GaAl2As3 (Imm2)
functional: PET-OMat-S+D3(BJ) (machine-learned potential)
energy of formation: -0.4 eV/atom

ZrSi2-type HfSi₂
functional: PET-OMat-S (machine-learned potential)
energy of formation: -0.6 eV/atom

cubic antiperovskite Ca₃AuN
functional: PBE
density of states within about 0.4 eV of the Fermi level: 0.517 states/eV per atom

HfTiZr2Nb2N6 (Amm2)
functional: PBEsol
energy of formation: -1.7 eV/atom

Ti₅CN₄ (I4/m, #87)
functional: PBE
energy of formation: -1.6 eV/atom

wurtzite GaP, (101̄0) facet, 13.3 Å film
functional: PBEsol
computed smallest direct gap: 1.395 eV
expt.: GaP (P63mc): band gap = 2.19 eV (nanostructure, film, 10 K, photoluminescence excitation)

ZrSeTe (P3m1, #156), two-dimensional structure, 3 layers
functional: rev-vdW-DF2
density of states within about 0.2 eV of the Fermi level: 0.255 states/eV per atom

Ag₃AsS₄ (P4̄3m, #215)
functional: LDA
remark: doubtful
density of states within about 0.4 eV of the Fermi level: 0.161 states/eV per atom